Crystal & Space group & Case & Functional & Result & expt. \\
\hline
monoclinic NaCaGeTeSe$_{2}$ & C2/m, monoclinic & - & the study of doping limits (r2SCAN+rVV10, against HSE06's band edges) & Fermi-level limit for hole doping, measured upward from the top of the valence band 1.03 eV; n-type doping limit (E$_{CBM}$ − E$_{F}$) 1.40 eV; lower of the two doping limits, each measured into the gap from its band edge 1.03 eV & - \\
orthorhombic RbSc$_{3}$O$_{5}$ & Cmcm, orthorhombic & - & DFT (r2SCAN) & mass per unit volume 3.73 g/cm³; E$_{coh}$ 6.42 eV atom⁻¹ & - \\
monoclinic NiWO$_{4}$ & P2/c, monoclinic & - & hybrid DFT (HSE06) & calculated E$_{g}$ (direct) 4.03 eV; calculated band gap including spin-orbit coupling 3.90 eV & band gap 3.0 eV (monoclinic wolframite, powder, 300 K, optical absorption); NiWO4 (P2/c): smallest direct gap 3.0 eV (nanostructure, UV-Vis-NIR absorbance) \\
triclinic ReTcTe$_{4}$ & P-1, triclinic & - & hybrid DFT (HSE06) & calculated VBM–CBM gap 0.5 eV & - \\
HfZrO4 & Pmma & - & DFT (r2SCAN) & volume per atom 14 Å³ per atom & - \\
monoclinic CuMn$_{2}$AlO$_{6}$ & C2/c, monoclinic & - & r2SCAN+U & largest local moment 3.28 μ_B; magnetization 0.00 T; energy of the lowest non-ferromagnetic order relative to the ferromagnetic state -1 meV per magnetic atom & - \\
rhombohedral InTe & R3m, rhombohedral & - & r2SCAN+rVV10 & ΔE$_{f}$ -0.4 eV atom⁻¹ & InTe (I4/mcm): formation enthalpy -17.2 kcal/mol, or -0.373 eV/atom (298 K) \\
rhombohedral Zn$_{2}$AuAlS$_{4}$ & R-3m, rhombohedral & - & DFT (r2SCAN) & ΔE$_{f}$ -0.9 eV atom⁻¹ & - \\
DyIn3O6 & I212121 & (110) surface & DFT (r2SCAN) & surface formation energy 1.3 J m⁻² & - \\
orthorhombic Ba$_{5}$Ta$_{2}$O$_{9}$(O$_{2}$) & Cmcm, orthorhombic & - & DFT (r2SCAN) & mass per unit volume 6.98 g/cm³; E$_{coh}$ 6.23 eV atom⁻¹ & - \\
hexagonal NaSnN & P6$_{3}$mc, hexagonal & - & r2SCAN+rVV10 & volume per atom 17 Å³ per atom & volume 17.44 Å³/atom (220 K, diffraction) \\
HfZrAu2 & P4mm & - & DFT (r2SCAN) & mass per unit volume 14.05 g/cm³; formation energy ΔE$_{cp}$ relative to the most competing phases 1 meV per atom; E$_{coh}$ 5.32 eV atom⁻¹; total DOS at the Fermi energy 0.50 per eV per atom & - \\
tetragonal ScPt$_{5}$Si & P4/mmm, tetragonal & (113)-oriented surface & DFT-PBEsol & surface formation energy 2.1 J m⁻² & - \\
monoclinic YBi$_{2}$ScO$_{8}$ & P2/c, monoclinic & - & r2SCAN+rVV10 & shear elastic modulus 50 GPa; tensile modulus 129 GPa & - \\
trigonal Ir$_{5}$Sn$_{4}$I$_{2}$ & P-3m1, trigonal & - & DFT (r2SCAN) & volume per atom 23 Å³ per atom & - \\
Pb5Hf4ZrO15 & R3m & (11-20) surface & DFT (r2SCAN) & surface formation energy 1.3 J m⁻² & - \\